Computed values

Within DFT (r2SCAN), YMg2Pt2 (I4/mmm) is found to have a shear modulus of 22.1 GPa, an E of 61.6 GPa, a Poisson's ratio σ of 0.40, a density ρ of 8.84 g cm⁻³, a bulk modulus (K) of 97.9 GPa and a universal elastic anisotropy index of 1.2. Pd<sub>6</sub>Cu<sub>5</sub>Au (Cmmm) was studied in DFT (r2SCAN), where its average Bader charge of Pd equals -0.19 e, its average Bader charge of Cu equals 0.28 e and its average Bader charge of Au equals -0.22 e. Fe<sub>2</sub>BP<sub>3</sub>O<sub>12</sub> (P6<sub>3</sub>/m) was studied in r2SCAN + spin-orbit coupling, where its magnetocrystalline anisotropy coefficient equals -0.10 MJ/m³ and its magnetic anisotropy ΔE equals -0.068 meV per magnetic atom. Within r2SCAN shifted to the HSE06 gap, Bi<sub>4</sub>B<sub>6</sub>O<sub>15</sub> (C2/c) is found to have a static refractive index n(0) of 2.12, an electronic part of the relative permittivity (ε<sub>el</sub>) of 4.48, a refractive index n (λ = 589 nm) of 2.17, an optical birefringence (λ → ∞) of 0.015, a Δn(589 nm) of 0.018 and an Abbe number V<sub>d</sub> of 30. Within DFT (r2SCAN), Hf<sub>2</sub>Zr<sub>3</sub>Co<sub>2</sub> (C2/m) is found to have an unsigned on-site spin magnetic moment (Co, w/ SOC) of 0.91 Bohr magnetons. Gd<sub>4</sub>CoCd (F-43m) was studied in DFT (r2SCAN), where its ⟨V<sub>Bader</sub>⟩(Gd) equals 24.7 Å³, its ⟨V<sub>Bader</sub>⟩(Co) equals 27.2 Å³ and its ⟨V<sub>Bader</sub>⟩(Cd) equals 31.6 Å³. epsilon-bismuth oxide was studied in DFT (r2SCAN), where its shear modulus equals 25.5 GPa, its E equals 58.6 GPa, its Poisson's ratio σ equals 0.15, its density ρ equals 8.51 g cm⁻³, its bulk modulus (K) equals 22.1 GPa and its universal elastic anisotropy index equals 2.7. In the lab, Bi2O3 (alpha, monoclinic, P21/c) shows a bulk modulus of 85.4 GPa (powder, 300 K, high-pressure synchrotron XRD). In the lab, Bi2O3 (α, P21/c) shows a density of 9.2 g/cm³ (directly measured density). In the lab, Bi2O3 (β (tetragonal)) shows a Young's modulus of 90 GPa (490 nm film on fused quartz, (021) oriented, nanoindentation). Within DFT (r2SCAN), VMn<sub>2</sub>CoIr<sub>2</sub>Ga<sub>2</sub> (P-4m2) is found to have a spectral position of the reflectivity minimum of 720 nm and a reflectivity at the dip wavelength of 47 %. Within DFT (r2SCAN), Ba<sub>3</sub>CaPt<sub>2</sub>O<sub>9</sub> (P-3m1) is found to have a mean combined spin moment of each Pt atom and the polarization it induces of 1 Bohr magnetons. Within DFT (r2SCAN), Aurivillius-phase strontium bismuth tantalate (Cmc2<sub>1</sub>) is found to have an energy offset between the first and second valence bands of 0.00 eV. NaSr<sub>2</sub>AcO<sub>4</sub> (P2/m) was studied in DFT (r2SCAN), where its principal component of the electric field gradient at the sodium site equals -0.43 ×10²¹ V/m², its asymmetry parameter of the electric field gradient at Na equals 0.05, its modulus of the sodium nuclear quadrupole coupling e²Qq/h equals 1.09 MHz, its highest nuclear quadrupole resonance frequency of sodium equals 0.546 MHz, its principal component of the electric field gradient at the actinium site equals -22.4 ×10²¹ V/m² and its asymmetry parameter of the electric field gradient at Ac equals 0.36. Within DFT (r2SCAN), MgMoB4 (P6/mmm) is found to have a principal component of the electric field gradient at the magnesium site of 0.25 ×10²¹ V/m², an asymmetry parameter of the electric field gradient at Mg of 0.00, a modulus of the magnesium nuclear quadrupole coupling e²Qq/h of 1.22 MHz, a highest nuclear quadrupole resonance frequency of magnesium of 0.365 MHz, a principal component of the electric field gradient at the molybdenum site of -1.10 ×10²¹ V/m² and an asymmetry parameter of the electric field gradient at Mo of 0.00.